According to HSE, tetragonal KLuTe4 [P4/nbm] has a computed energy gap of 0.39 eV.

At the MN12-SX level, Cu3Ge [Pm-3m] (+2.25% shear strain between [001] and [110]) shows a computed energy gap of 0.00 eV.

At the r²SCAN level, rhombohedral Mg4Pd3Cd [R-3m] (lattice fixed to that of Mg4Pd3Zn) shows a computed energy gap of 0.00 eV.

According to CAM-B3LYP, monoclinic TeAsI [P2_1/m] (-1.2% biaxial strain parallel to (100)) has a computed energy gap of 3.45 eV.

According to LDA, cubic LiCoC4O4 [P-43m] (under 4 GPa pressure) has a computed energy gap of 4.10 eV.

According to WC, L12 Pt3Ag (uniaxial strain ε = +0.75% along [111]) has a computed energy gap of 0.00 eV.

At the GGA-PBEsol level, tetragonal HfCo2Sn [P4_2/mmc] (opposite spins on successive (110) layers) shows a computed energy gap of 0.00 eV.

In the lab, unstrained PbSnO3 (Fd-3m) shows a band gap of 2.8 eV (powder, UV-vis diffuse reflectance). At the DD-PBE0 level, PbSnO3 [I4/mcm] (+1.5% biaxial strain in the (001) plane) shows a computed energy gap of 2.78 eV.

According to HSE, trigonal MoSn4S10 [P-3m1] has a computed energy gap of 0.00 eV.

According to LAK, monoclinic GaBr2 [C2/m] has a computed energy gap of 3.04 eV.

At the GGA-PBEsol level, MgNi5Sn [P4/mmm] shows a computed energy gap of 0.00 eV.

According to GGA-PBEsol, orthorhombic CuAgGa2Se4 [Aem2] has a computed energy gap of 0.00 eV.

According to HSE06+D3, C2H8MgN2O4Te2 [P21/c] (at 8 GPa) has a computed energy gap of 3.21 eV.

Experiment gives unstrained Bi2O3 (β, tetragonal, P-421c) a band gap of 2.58 eV. At the WC level, Bi2O3 [P-421c] (+0.5% uniaxial strain along [110]) shows a computed energy gap of 1.69 eV.

At the GGA-PBEsol level, orthorhombic Cr2B3 [Cmcm] (shear strain of +1.2% between the [100] and [001] directions) shows a computed energy gap of 0.00 eV.

At the sX-LDA level, trigonal WMo2S2Se2Te2 [P3m1] (ordering with P3m1 symmetry, 0% of pairs unlike) shows a computed energy gap of 0.00 eV.

According to HSE06+D3, monoclinic HfZrSeO5 [Pm] (uniaxial strain ε = -0.5% along [010]) has a computed energy gap of 1.93 eV.

According to DSH, trigonal Ca2H3Br [P-3m1] (ε = +1.6% along [0001], all other strain components zero) has a computed energy gap of 3.19 eV.

At the LMBJ level, rhombohedral CsAgF6 [R-3] shows a computed energy gap of 3.76 eV.

According to HSE, monoclinic ordered In0.5Al0.5S [C2/c] (lattice fixed to that of InAlSe2) has a computed energy gap of 1.22 eV.

According to HSE, orthorhombic La2CoN3 [Immm] has a computed energy gap of 0.00 eV.

At the r²SCAN level, trigonal NbV5C3 [P31m] shows a computed energy gap of 0.00 eV.

According to r²SCAN, Zn4HfGeO8 [C2/m] has a computed energy gap of 1.99 eV.

According to r²SCAN, trigonal Rh4NiFe5 [P3m1] has a computed energy gap of 0.00 eV.